DFT results

tetragonal Ru2Si3 [P-4c2] | HSE | calculated electronic band gap 0.9 eV; vs experiment: band gap = 0.44 eV (tetragonal (high-temperature), high-temperature phase, from resistivity, resistivity vs temperature)
RbSr2Tl [Fm-3m] | HSE | calculated electronic band gap 0.1 eV
Y2(OH)3F3 [P-6, hexagonal] | r2SCAN+rVV10 | calculated electronic band gap 5.7 eV
CsBrF4 [P4/mmm, tetragonal] | HSE | calculated electronic band gap 5.3 eV
MnCrF6 [I4/mmm, tetragonal] | HSE | calculated electronic band gap 3.1 eV
Ba2HfS4 [I4/mmm] | HSE | calculated electronic band gap 1.7 eV
Lu2HgF8 [Cm, monoclinic], start: r²SCAN | GW (G0W0@r2SCAN) | calculated electronic band gap 6.7 eV
CsRb2F6 [C2/m, monoclinic] | PBE0 | calculated electronic band gap 5.3 eV
LiAlS2 [P212121] | HSE | calculated electronic band gap 4.9 eV
Ba3Nb4O12 [P4mm, tetragonal] | r²SCAN | calculated electronic band gap 0.0 eV
CaScO2(NO2) [Cmm2] | HSE | calculated electronic band gap 3.3 eV
NbCI [Pmmn, orthorhombic] | r2SCAN+D3 | calculated electronic band gap 0.0 eV
Hf(SO4)(TeO3) [P3, trigonal] | HSE | calculated electronic band gap 6.3 eV
spinel CdCr2O4 [Fd-3m] | r2SCAN+U | calculated electronic band gap 2.5 eV
demicheleite-(Cl) (BiSCl) | HSE | calculated electronic band gap 2.6 eV; vs experiment: band gap = 1.89 eV (experimental value quoted from Springer Materials)
Cs2AgGaBr6 [P-3m1] | HSEsol | calculated electronic band gap 2.7 eV